Calculated properties

We ran HSE06 on FeCo4Pt in F-43m (on the lattice of NbCo4Pt) and found that its net moment is 1.9 μB per atom.
We ran HSE06 on Ir2Co3PtAl2 in Pmmm (+0.5% biaxial strain in the (001) plane) and found that its net moment is 0.9 μB per atom.
When Fe2Rh5Pt in I4/mmm (+3% biaxial strain in the (001) plane) is calculated with BLYP+SOC, the net moment is 1.0 μB per atom.
When FeGa4Al in I4/mcm is calculated with WC, the net moment is 0.1 μB per atom.
We ran LDA on MnFe2Si in P4/mmm (spins 120° spiral) and found that its net moment is 0.0 μB per atom. Experiment gives MnFe2Si (Fm-3m) a saturation moment per atom of 0.4625 μB (2 K, spontaneous magnetization).
We ran HSE06 on BaMn2NP in Cmcm (at 10 GPa) (remark: not the ground state; doubtful: the result may owe much to the strain of another method's geometry) and found that its net moment is 1.2 μB per atom.
When VAu4 in C2/m is calculated with PBEsol+SOC, the net moment is 0.0 μB per atom. In experiments on VAu4 (I4/m), the saturation moment per atom is 0.2013 μB (pulsed-field magnetization).
We ran LDA on MnFe in Pm-3m and found that its net moment is 1.5 μB per atom.
When hcp nickel (-1.5% uniaxial strain along [0001]) is calculated with PBEsol, the net moment is 0.6 μB per atom. Experimentally, unstrained Ni (phase not stated) has a saturation moment per atom of 0.62 μB (total moment, spin plus orbital).
We ran r2SCAN on IrMn7 in Fm-3m (-0.5% uniaxial strain along [001]) and found that its net moment is 3.5 μB per atom.
When VSn3Se8 in P-3m1 (-2.25% biaxial strain in the (0001) plane) is calculated with HSE06+D3(BJ), the net moment is 0.1 μB per atom.
When EuCu2Si2 in I4/mmm (at 4 GPa) is calculated with PBEsol, the net moment is 1.3 μB per atom.